{"formula": "orthorhombic IrNiSi2", "sg": "Pmn21, #31", "case": "neutral interstitial H atom (H_i), periodic cell with 32 atoms", "xc": "PBE", "density of states within about 0.4 eV of the Fermi level [states/eV per atom]": 0.229}
{"formula": "trigonal CdZnO2", "sg": "P3m1, #156", "case": "(11-20) surface, 3.4 Å thick layer", "xc": "PBE", "electron affinity [eV]": 4.4}
{"formula": "monoclinic In3PAsSb", "sg": "Cm, #8", "case": "(010) surface, 6.5 Å thick layer", "xc": "PBEsol", "ionization potential [eV]": 4.9}
{"formula": "Ni2AuSn", "sg": "Fm-3m", "case": "(110) surface, 6.5 Å film", "xc": "SevenNet-0 (machine-learned potential)", "surface energy [J/m²]": 1.0}
{"formula": "calcite-type scandium borate", "case": "Zn replacing B, 1 in 8", "xc": "PBE", "lattice constant a [Å]": 4.866, "lattice constant c [Å]": 15.47, "mean distance from the doped site to its 3 nearest neighbours [Å]": 1.834, "change in volume per atom [%]": 2.683}
{"formula": "InAlP2", "sg": "P3m1", "case": "S substituting for P (next to 1 Al and 3 In), 1 in 18", "xc": "PBEsol", "lattice constant a [Å]": 3.994, "lattice constant c [Å]": 6.613, "mean distance from the doped site to its 4 nearest neighbours [Å]": 2.531, "change in volume per atom [%]": 0.184}
{"formula": "rhombohedral Bi2S3", "sg": "R-3m, #166", "case": "2D form, 1L", "xc": "rev-vdW-DF2", "ionization potential [eV]": 6.6}
{"formula": "CdI2-type HfSe2", "case": "2D form, 1L", "xc": "PBE", "remark": "doubtful: it includes the strain energy of another functional's geometry", "energy of formation [eV per atom]": -1.4}
{"formula": "tetragonal PbO", "sg": "P4/nmm, #129", "case": "2D form, 1L", "xc": "r2SCAN+rVV10", "electron affinity [eV]": 1.7}
{"formula": "Ta3NbN4", "sg": "C2", "xc": "SevenNet-0 (machine-learned potential)", "energy of formation [eV per atom]": -1.0}
{"formula": "trigonal FeGa2F9", "sg": "P-3m1, #164", "xc": "PBE", "net moment [μB per atom]": 0.4}
{"formula": "CaH2O2", "case": "neutral vacancy on the O sublattice (V_O) in a sheet, periodic cell with 35 atoms", "xc": "r2SCAN", "remark": "doubtful", "ionization potential [eV]": 4.8}
{"formula": "dhcp Al", "xc": "PBE", "density of states within about 0.2 eV of the Fermi level [states/eV per atom]": 0.405, "mean Fermi velocity [10⁵ m/s]": 13.02}
{"formula": "delta′-NbN", "case": "(10-10) surface, 5.1 Å thick layer", "xc": "rVV10", "work function [eV]": 3.9, "expt.": "NbN (phase not stated): work function = 3.92 eV"}
{"formula": "tetragonal Fe3Ni2", "sg": "P4/mmm, #123", "case": "substitutional Co on the Ni site (Co_Ni) (site 2 of 2), Co doping level: 12.5%", "xc": "PBE", "density of states within about 0.4 eV of the Fermi level [states/eV per atom]": 0.880, "spin polarisation near the Fermi level [%]": -38.93, "net spin moment of the cell [μB]": 36.76, "largest spin moment on one atom [μB]": 2.645}
{"formula": "YbTe", "sg": "Fm-3m", "case": "(001) surface, 15.6 Å film", "xc": "r2SCAN", "mean distance to the nearest neighbour [Å]": 3.099, "distance between the film's outermost nuclei [Å]": 12.77, "shortest distance between two atoms [Å]": 3.043}
{"formula": "tetragonal AuCuFe2Bi2", "sg": "P-4m2, #115", "xc": "PBEsol", "remark": "doubtful: it includes the strain energy of another functional's geometry", "energy of formation [eV per atom]": 0.4}
{"formula": "monoclinic InGaAlSbAs2", "sg": "C2, #5", "xc": "PBEsol", "remark": "doubtful: the gap is so narrow that the bands may be inverted", "hole mass (harmonic mean over directions) [m_e]": 0.056}
{"formula": "TiSn3S4Se4", "sg": "Cm", "xc": "r2SCAN", "lattice constant a [Å]": 12.64, "lattice constant b [Å]": 7.569, "lattice constant c [Å]": 7.395, "β of the conventional cell [°]": 123.0}
{"formula": "orthorhombic BaLaBi", "sg": "Imm2, #44", "xc": "PBE", "volume [Å³ per atom]": 39}
{"formula": "orthorhombic GeSnO4", "sg": "Cmmm, #65", "case": "(100) surface, 9.8 Å thick layer", "xc": "HSE06@PBE", "electron affinity [eV]": 7.2}
{"formula": "cubic MgO", "sg": "Fm-3m, #225", "case": "(001) surface, 16.8 Å thick layer", "xc": "r2SCAN", "remark": "doubtful: it includes the strain energy of another functional's geometry", "surface energy [J/m²]": 1.1, "expt.": "surface energy = 1.2 J/m² ((001) face, extrapolated to 0 K, cleavage or contact angle)"}
{"formula": "rhombohedral NiAl", "sg": "R-3m, #166", "xc": "PBEsol", "lattice constant a [Å]": 2.700, "lattice constant c [Å]": 11.59, "density [g/cm³]": 5.834, "mean distance to the nearest neighbour [Å]": 2.482, "shortest distance between two atoms [Å]": 2.482, "expt.": "NiAl (B2, Pm-3m): density = 5.98 g/cm³"}
{"formula": "B1 YN", "xc": "LDA", "remark": "doubtful: it includes the strain energy of another functional's geometry", "energy of formation [eV per atom]": -2.1, "expt.": "formation enthalpy = -71.5 kcal/mol, or -1.55 eV/atom (fcc, 298 K)"}
{"formula": "hexagonal LiZn3", "sg": "P63/mmc, #194", "case": "(0001) surface, 6.6 Å thick layer", "xc": "LDA", "theoretical band gap [eV]": 0.0}
{"formula": "tetragonal Zr3Ag", "sg": "P4/mmm, #123", "case": "substitutional Pd on the Ag site (Pd_Ag), 1-in-8 doping, with -1% equibiaxial strain parallel to (001)", "xc": "PBEsol", "lattice constant a [Å]": 4.301, "lattice constant c [Å]": 4.391, "mean distance from the doped site to its 12 nearest neighbours [Å]": 3.045, "change in volume per atom [%]": -0.230}
{"formula": "Zn2PBr", "sg": "R3m", "case": "sheet, 4 layers", "xc": "PBE+D3(BJ)", "cleavage energy [J/m²]": 0.3}
{"formula": "orthorhombic InGa3AlSb5", "sg": "Imm2, #44", "case": "neutral vacancy on the Ga sublattice (V_Ga) (site 1 of 3), 30-site supercell, all Δμ = 0 relative to the elemental phases", "xc": "PBE", "defect formation energy [eV]": 2.2}
{"formula": "orthorhombic Ta2AsP", "sg": "Imm2, #44", "case": "substitutional Se on the P site (Se_P), 1 out of 9", "xc": "PET-OMat-S (machine-learned potential)", "substitution energy [eV]": 1.0}
{"formula": "rhombohedral SnSb2Te4", "sg": "R-3m, #166", "case": "2D form, 1L", "xc": "optB88-vdW", "electron affinity [eV]": 4.5}
{"formula": "2H-Ag", "xc": "SevenNet-0 (machine-learned potential)", "volume [Å³ per atom]": 18, "expt.": "volume = 17.81 Å³/atom (diffraction)"}
{"formula": "orthorhombic InS", "sg": "Pnnm", "xc": "HSE06@PBE", "theoretical band gap [eV]": 1.5, "expt.": "band gap = 1.9 eV (single crystal, 300 K, optical measurements)"}